Calculated properties

rev-vdW-DF2 run on WSSe in #164, substitutional arsenic impurity at the selenium site, substituted fraction x = 1/8 finished: theoretical maximum gap around the Fermi energy = 0.676 eV, theoretical gap between the highest occupied and lowest unoccupied levels = 0.000 eV [experimental value: WSSe (P3m1): optical gap 1.89 eV (film, 1 layer, 4 K, reflectance contrast and photoluminescence)]
optB88-vdW run on LiAgF₂ in #122, substitutional cadmium impurity at the lithium site, substituted fraction x = 1/8 finished: theoretical maximum gap around the Fermi energy = 1.005 eV, theoretical gap between the highest occupied and lowest unoccupied levels = 0.000 eV
PBE run on Ge₃Si₅ in #38, neutral interstitial germanium, calculated in a cell of 32 atoms finished: theoretical maximum gap around the Fermi energy = 0.497 eV, theoretical gap between the highest occupied and lowest unoccupied levels = 0.000 eV
HSE06 run on Sn2SeO3 in R-3m, P substituting for Se, 1 in 4 (remark: doubtful) finished: theoretical maximum gap around the Fermi energy = 1.131 eV
PBEsol run on Zn₃SSeTe in #156, neutral sulfur-on-selenium antisite defect, calculated in a cell of 24 atoms finished: theoretical maximum gap around the Fermi energy = 0.281 eV, theoretical gap between the highest occupied and lowest unoccupied levels = 0.281 eV
PBEsol run on cubic aluminum arsenide finished: theoretical maximum gap around the Fermi energy = 1.402 eV, theoretical gap between the highest occupied and lowest unoccupied levels = 1.402 eV [experimental value: band gap 2.16 eV (approximate)]
PBEsol+D3(BJ) run on Mg₃Zn₂O₅ in #12, neutral oxygen-site vacancy (next to 3 Mg and 3 Zn), calculated in a cell of 30 atoms finished: theoretical maximum gap around the Fermi energy = 2.524 eV, theoretical gap between the highest occupied and lowest unoccupied levels = 2.524 eV
r²SCAN run on Ga₄AlAs₅ in #160 finished: theoretical maximum gap around the Fermi energy = 1.094 eV, theoretical gap between the highest occupied and lowest unoccupied levels = 1.094 eV [experimental value: Al0.2Ga0.8As (alloy, F-43m): band gap 1.76 eV (film, low temperature, -400 mV bias, photocurrent onset)]
r2SCAN+D3(BJ) run on ScAgP₂S₆ in #163 finished: theoretical maximum gap around the Fermi energy = 2.176 eV, theoretical gap between the highest occupied and lowest unoccupied levels = 2.176 eV
HSE06 run on BiSi2NbO8 in I-4m2, V substituting for Si (site 1 of 2), 1 in 6 finished: theoretical maximum gap around the Fermi energy = 0.675 eV, theoretical gap between the highest occupied and lowest unoccupied levels = 0.015 eV, net spin magnetisation per cell = 1 μ_B, maximum local spin moment = 0.518 μ_B
PBE0 run on W₂S₃Se in #31 finished: theoretical maximum gap around the Fermi energy = 2.208 eV, theoretical gap between the highest occupied and lowest unoccupied levels = 2.208 eV
vdW-DF2 run on YZnGaO₄ in #160, substitutional indium impurity at the zinc site, substituted fraction x = 1/4 finished: theoretical maximum gap around the Fermi energy = 2.230 eV, theoretical gap between the highest occupied and lowest unoccupied levels = 0.000 eV
r²SCAN run on GaAlO₃ in #148 finished: theoretical maximum gap around the Fermi energy = 4.983 eV, theoretical gap between the highest occupied and lowest unoccupied levels = 4.983 eV [experimental value: GaAlO3 (alloy, R-3c): band gap 6.45 eV (film, XPS energy-loss onset)]
PBE+D3(BJ) run on gallium(II) telluride, isolated sheet finished: theoretical maximum gap around the Fermi energy = 1.409 eV, theoretical gap between the highest occupied and lowest unoccupied levels = 1.409 eV
PBE run on InAl₃N₄ in #6, neutral aluminum-on-indium antisite defect, calculated in a cell of 32 atoms finished: theoretical maximum gap around the Fermi energy = 2.337 eV, theoretical gap between the highest occupied and lowest unoccupied levels = 2.337 eV
PBEsol run on GaAlN2 in P3m1, O substituting for N (site 3 of 6), 1 in 24 finished: theoretical maximum gap around the Fermi energy = 2.313 eV, theoretical gap between the highest occupied and lowest unoccupied levels = 0.000 eV
PBEsol0 run on InGaAl₂O₆ in #8 finished: theoretical maximum gap around the Fermi energy = 4.537 eV, theoretical gap between the highest occupied and lowest unoccupied levels = 4.537 eV
r2SCAN+D3(BJ) run on ZnCd2Se2Te in P3m1 finished: theoretical maximum gap around the Fermi energy = 1.020 eV, theoretical gap between the highest occupied and lowest unoccupied levels = 1.020 eV
HSE06@PBE run on PbGe2SiO8 in C2, N substituting for O (site 4 of 4), 6.25% N (remark: doubtful) finished: theoretical maximum gap around the Fermi energy = 2.852 eV
PBEsol run on Ge₇SeTe₆ in #146 finished: theoretical maximum gap around the Fermi energy = 0.398 eV, theoretical gap between the highest occupied and lowest unoccupied levels = 0.398 eV
r²SCAN run on Ca3NSb in Pm-3m finished: theoretical maximum gap around the Fermi energy = 0.754 eV, theoretical gap between the highest occupied and lowest unoccupied levels = 0.754 eV
r2SCAN+D3(BJ)-ATM run on ferroelectric orthorhombic hafnia, neutral oxygen-site vacancy (3-fold site), calculated in a cell of 24 atoms finished: theoretical maximum gap around the Fermi energy = 2.841 eV, theoretical gap between the highest occupied and lowest unoccupied levels = 1.555 eV [experimental value: HfO2 (phase not stated): band gap 5.6 eV (approximate, gate dielectric)]
PBEsol run on B-tantala in #15, neutral oxygen-site vacancy (site 1 of 3), calculated in a cell of 28 atoms finished: theoretical maximum gap around the Fermi energy = 1.912 eV, theoretical gap between the highest occupied and lowest unoccupied levels = 0.947 eV [experimental value: Ta2O5 (phase not stated): band gap 4.0 eV (n-type)]
r²SCAN run on tetragonal silicon disulfide finished: theoretical maximum gap around the Fermi energy = 3.546 eV, theoretical gap between the highest occupied and lowest unoccupied levels = 3.546 eV
TPSS run on sodium selenate in #70 finished: theoretical maximum gap around the Fermi energy = 3.943 eV, theoretical gap between the highest occupied and lowest unoccupied levels = 3.943 eV
r²SCAN run on diamond cubic silicon in #227 finished: theoretical maximum gap around the Fermi energy = 0.784 eV, theoretical gap between the highest occupied and lowest unoccupied levels = 0.784 eV [experimental value: band gap 1.11 eV (diamond, 298 K)]
PBE+D3(BJ) run on Ga₂SeS in #186, substitutional arsenic impurity at the sulfur site, (0001)-oriented, in-plane biaxial strain of -1.5%, 1 of 8 sites doped (remark: doubtful: the moment doesn't fit the electron count, so bands are partly filled on this k-mesh) finished: theoretical maximum gap around the Fermi energy = 0.954 eV, theoretical gap between the highest occupied and lowest unoccupied levels = 0.000 eV
LDA run on CdZn₃Se₄ in #215, substitutional antimony impurity at the cadmium site, substituted fraction x = 1/4 finished: theoretical maximum gap around the Fermi energy = 0.852 eV, theoretical gap between the highest occupied and lowest unoccupied levels = 0.000 eV [experimental value: CdZn3Se4 (alloy, F-43m): band gap 2.46 eV (film, 15 K, photoluminescence)]
HSE06 run on zinc chromite in #141 finished: theoretical maximum gap around the Fermi energy = 4.238 eV, theoretical gap between the highest occupied and lowest unoccupied levels = 4.238 eV, maximum local spin moment = 2.887 μ_B
r2SCANh run on Cs₂PtIBr₃ in #38, substitutional selenium impurity at the iodine site, substituted fraction x = 1/4 (remark: doubtful) finished: theoretical maximum gap around the Fermi energy = 1.247 eV
r2SCAN+D3(BJ) run on WMoS₄ in #187, substitutional vanadium impurity at the tungsten site, substituted fraction x = 1/4 (remark: doubtful) finished: theoretical maximum gap around the Fermi energy = 0.540 eV [experimental value: undoped WMoS4 (alloy, P63/mmc): band gap 1.4 eV (photoluminescence at ambient conditions)]
LAK run on Ga₂AlBN₄ in #6 finished: theoretical maximum gap around the Fermi energy = 3.392 eV, theoretical gap between the highest occupied and lowest unoccupied levels = 3.392 eV